Calculated properties

Task: estimate the PBEsol result for sinoite (disilicon dinitride oxide) (-3% (010) biaxial strain).
Answer: lowest optical phonon at the zone centre (negative if imaginary) 197.5 cm⁻¹, mean lattice thermal conductivity at 300 K 70.18 W/(m K) and mean lattice thermal conductivity at 300 K with a single isotope of each element 71.09 W/(m K)

Q: What does HSE03 give for Ba4SSe3 in P4/mmm?
A: The bulk modulus is 39 GPa.

Q: What does r2SCAN give for GaAlNAs in P222₁ (+1% (010) biaxial strain)?
A: The lattice constant a is 5.080 Å, the lattice constant b is 4.986 Å, the lattice constant c is 5.115 Å, the density is 4.758 g/cm³, the mean distance to the nearest neighbour is 2.105 Å and the shortest distance from Ga to its first shell of neighbours is 2.110 Å.

Q: What does TPSSh give for NaLi₂AgI₄ in I-42m?
A: The computed band gap is 4.15 eV.

Q: What does N12 give for VAu in P4/nmm (remark: doubtful)?
A: The energy of formation is 0.05 eV/atom.

Task: estimate the r2SCAN result for In2Al3P4Sb in R3m.
Answer: lowest optical phonon at the zone centre (negative if imaginary) 43.81 cm⁻¹

Task: estimate the LDA result for AuCa in Cmcm.
Answer: density of states within about 0.2 eV of the Fermi level 0.537 states/eV per atom

Task: estimate the PBEsol result for ordered LiCl₀.₅Br₀.₅ in P-4m2.
Answer: volume 22.2 Å³/atom

Q: What does HSE12s give for ordered Cd₀.₆Zn₀.₄Se₀.₆S₀.₂Te₀.₂ in Cm?
A: The lowest optical phonon at the zone centre (negative if imaginary) is 36.48 cm⁻¹.

Q: What does PBEsol give for InGaN2 in R3m (at 16 GPa)?
A: The volume is 12.3 Å³/atom.

Task: estimate the r2SCAN result for RuNiIr in I4mm.
Answer: resistivity times mean free path, ρλ (in the basal plane) 4.270 10⁻¹⁶ Ω m² and resistivity times mean free path, ρλ (along c) 6.723 10⁻¹⁶ Ω m²

Q: What does vdW-DF-cx give for BaPdBi₂ in Cmcm?
A: The computed band gap is 0.00 eV.

Q: What does PBEsol give for AgAlS₂ (silver aluminum sulfide) in P3m1 (-0.8% (11-20) biaxial strain)?
A: The volume is 17.7 Å³/atom.
Measurements on unstrained AgAlS2 (P3m1) find a volume of 18.14 Å³/atom (diffraction).

Q: What does PBEsol give for Ta₃TiW₄ in Cmmm?
A: The density of states within about 0.2 eV of the Fermi level is 0.993 states/eV per atom, the shear modulus (Hill average) is 67.24 GPa, the Young's modulus (Hill average) is 184.9 GPa, the Poisson's ratio (Hill average) is 0.375, the longitudinal speed of sound in a polycrystal is 4.456 km/s and the transverse speed of sound in a polycrystal is 1.995 km/s.

Task: estimate the r2SCAN result for ordered ZnSe₀.₂₅Te₀.₇₅ in I-42m (remark: without LO-TO splitting).
Answer: top optical phonon 198 cm-1

Q: What does r²SCAN+D3(BJ)-ATM give for BaLaTi2O5 in P4/mmm?
A: The volume is 13.4 Å³/atom.